{"compound": "Pb4Ru2CaSrO12", "space_group": "No. 2", "method": "DFT-PBEsol", "density of states within about 0.4 eV of the Fermi energy [states/eV per atom]": 0.382, "spin polarization near the Fermi level [%]": 10.60, "largest local spin magnetic moment μ_spin [μB]": 1.149, "mixing energy relative to SrRuPb2O6 and CaRuPb2O6 in the P21/c structure [meV atom⁻¹]": 6.607}
{"compound": "Ti2Ni", "space_group": "Fd-3m", "system": "Lu substituting for Ti (14-fold site), 1 in 16", "method": "DFT-r2SCAN", "density of states within about 0.4 eV of the Fermi energy [states/eV per atom]": 1.269}
{"compound": "CsCl-type AlFe", "method": "optB86b-vdW", "density of states within about 0.4 eV of the Fermi energy [states/eV per atom]": 1.418, "largest local spin magnetic moment μ_spin [μB]": 0.000, "measured": "ordered moment 0 μB (for Fe)"}
{"compound": "Ga4Mg6Ba", "space_group": "No. 187", "system": "neutral magnesium vacancy defect (VMg) (11-fold site), 33-site supercell", "method": "DFT-HSE06", "density of states within about 0.4 eV of the Fermi energy [states/eV per atom]": 0.290}
{"compound": "Zn2Ni6C", "space_group": "No. 123", "system": "boron at the carbon position (BC), on 1 of 4 sublattice sites", "method": "DFT-r2SCAN", "density of states within about 0.4 eV of the Fermi energy [states/eV per atom]": 0.644}
{"compound": "Al3Ga4ZnCa2", "space_group": "No. 115", "system": "silver at the zinc position (AgZn), on 1 of 4 sublattice sites", "method": "WC", "density of states within about 0.4 eV of the Fermi energy [states/eV per atom]": 0.230}
{"compound": "InAu2Mg4", "space_group": "No. 166", "system": "neutral magnesium vacancy defect (VMg) (10-fold site), 28-site supercell", "method": "DFT-HSE06", "density of states within about 0.4 eV of the Fermi energy [states/eV per atom]": 0.293}
{"compound": "WV3", "space_group": "No. 123", "system": "neutral tungsten vacancy defect (Va(W)), 32-site supercell", "method": "optB88-vdW", "density of states within about 0.4 eV of the Fermi energy [states/eV per atom]": 1.330}
{"compound": "Nb2CN", "space_group": "P3m1", "method": "WC", "density of states within about 0.4 eV of the Fermi energy [states/eV per atom]": 0.378}
{"compound": "Ni5CoMn2", "space_group": "No. 123", "method": "DFT-r2SCAN", "density of states within about 0.4 eV of the Fermi energy [states/eV per atom]": 0.633, "spin polarization near the Fermi level [%]": -41.50, "largest local spin magnetic moment μ_spin [μB]": 3.646}
{"compound": "TiF", "system": "chlorine at the fluorine position (ClF) in a sheet, on 1 of 18 sublattice sites", "method": "DFT-HSE06", "density of states within about 0.4 eV of the Fermi energy [states/eV per atom]": 0.269}
{"compound": "PtAg2Cu3", "space_group": "Pmmm", "system": "Zn substituting for Ag, 1 in 12", "method": "r²SCAN+D3(BJ)", "density of states within about 0.4 eV of the Fermi energy [states/eV per atom]": 0.304}
{"compound": "Co12Zr2P7", "space_group": "No. 174", "system": "niobium at the zirconium position (NbZr) (18-fold site), on 1 of 4 sublattice sites", "method": "DFT-r2SCAN", "density of states within about 0.4 eV of the Fermi energy [states/eV per atom]": 0.411, "spin polarization near the Fermi level [%]": 15.34, "total magnetization of the cell [μB]": 15.68, "largest local spin magnetic moment μ_spin [μB]": 1.249}
{"compound": "ZrHf3S7Te", "space_group": "No. 156", "system": "selenium at the sulfur position (SeS) (site 4 of 7), on 1 of 28 sublattice sites", "method": "MS-B86bl", "density of states within about 0.4 eV of the Fermi energy [states/eV per atom]": 0.165}
{"compound": "TaCo4Ag", "space_group": "F-43m", "method": "DFT-PBEsol", "density of states within about 0.4 eV of the Fermi energy [states/eV per atom]": 1.291, "spin polarization near the Fermi level [%]": -46.50, "largest local spin magnetic moment μ_spin [μB]": 0.837}
{"compound": "Ni5Pd4Fe2Mn", "space_group": "No. 123", "system": "platinum at the nickel position (PtNi) (next to 4 Mn and 8 Ni), doped with 20% platinum", "method": "rVV10", "density of states within about 0.4 eV of the Fermi energy [states/eV per atom]": 0.879, "spin polarization near the Fermi level [%]": -35.65, "total magnetization of the cell [μB]": 13.73, "largest local spin magnetic moment μ_spin [μB]": 3.361}
{"compound": "V2TaTiO6", "space_group": "No. 146", "method": "optB86b-vdW", "density of states within about 0.4 eV of the Fermi energy [states/eV per atom]": 0.614, "spin polarization near the Fermi level [%]": 24.89, "largest local spin magnetic moment μ_spin [μB]": 1.996}
{"compound": "MoVSe2Te2", "space_group": "P3m1", "system": "Ta substituting for V, 1 in 4", "method": "r²SCAN+rVV10", "density of states within about 0.4 eV of the Fermi energy [states/eV per atom]": 0.187, "spin polarization near the Fermi level [%]": -7.13, "total magnetization of the cell [μB]": 3.865, "largest local spin magnetic moment μ_spin [μB]": 1.281}
{"compound": "Ag4PdSr", "space_group": "No. 187", "system": "zinc at the palladium position (ZnPd), on 1 of 6 sublattice sites", "method": "DFT-r2SCAN", "remark": "doubtful", "density of states within about 0.4 eV of the Fermi energy [states/eV per atom]": 0.339}
{"compound": "Ni2Pd2AsP", "space_group": "No. 99", "method": "DFT-r2SCAN", "density of states within about 0.4 eV of the Fermi energy [states/eV per atom]": 0.622, "C11 [GPa]": 175.9, "C12 [GPa]": 139.2, "C13 [GPa]": 150.0, "C33 [GPa]": 241.6, "C44 [GPa]": 9.10}
{"compound": "tetragonal V2ZnO4", "system": "sodium at the vanadium position (Na(V)), on 1 of 8 sublattice sites", "method": "HSE12", "remark": "not the ground state", "density of states within about 0.4 eV of the Fermi energy [states/eV per atom]": 0.000, "total magnetization of the cell [μB]": 12, "largest local spin magnetic moment μ_spin [μB]": 1.638}
{"compound": "Ti5NbC6", "space_group": "No. 164", "system": "magnesium at the titanium position (MgTi) (site 1 of 3), on 1 of 20 sublattice sites", "method": "r²SCAN+D3(BJ)", "density of states within about 0.4 eV of the Fermi energy [states/eV per atom]": 0.189}
{"compound": "SrAgIn2", "space_group": "Cmcm", "system": "neutral In vacancy, 32-atom cell", "method": "r²SCAN+SOC", "density of states within about 0.4 eV of the Fermi energy [states/eV per atom]": 0.388}
{"compound": "Ga2PdPtTi2", "space_group": "No. 187", "method": "SCAN+rVV10", "density of states within about 0.4 eV of the Fermi energy [states/eV per atom]": 0.625}